Task: estimate the LDA result for rock-salt PbSe [Fm-3m] (remark: without LO-TO splitting).
Answer: highest zone-center phonon 27 cm-1
When it is measured, the zone-centre TO phonon is 44 cm⁻¹ (300 K).

Q: What does PBEsol give for CrB₄ (chromium tetraboride) [Immm, orthorhombic] (remark: without LO-TO splitting)?
A: The highest zone-center phonon is 962 cm-1.

Q: What does MACE-MPA-0 (machine-learned potential) give for VHfCN [R3m, rhombohedral] (remark: without LO-TO splitting)?
A: The highest zone-center phonon is 559 cm-1.

Task: estimate the SevenNet-0+D3(BJ) (machine-learned potential) result for Cs5LiS6 [Amm2] (remark: doubtful: it relaxed to a cell whose proportions differ from the given one's by over 8%; without LO-TO splitting).
Answer: highest zone-center phonon 509 cm-1

Q: What does MACE-MPA-0 (machine-learned potential) give for Pt3Zn5 [Pmm2] (remark: without LO-TO splitting)?
A: The highest zone-center phonon is 199 cm-1.

Task: estimate the PBE result for CuPt-ordered Ga₂PAs (remark: without LO-TO splitting).
Answer: highest zone-center phonon 337 cm-1

Task: estimate the PBE+D3(BJ) result for AlN (aluminum nitride) (remark: without LO-TO splitting).
Answer: highest zone-center phonon 723 cm-1
As measured, AlN (F-43m) has a highest zone-centre phonon of 646 cm⁻¹ (film, infrared spectroscopic ellipsometry).

Q: What does PET-OMat-S (machine-learned potential) give for Mo₂VN₃ [Pmn2₁, orthorhombic] (remark: without LO-TO splitting)?
A: The highest zone-center phonon is 648 cm-1.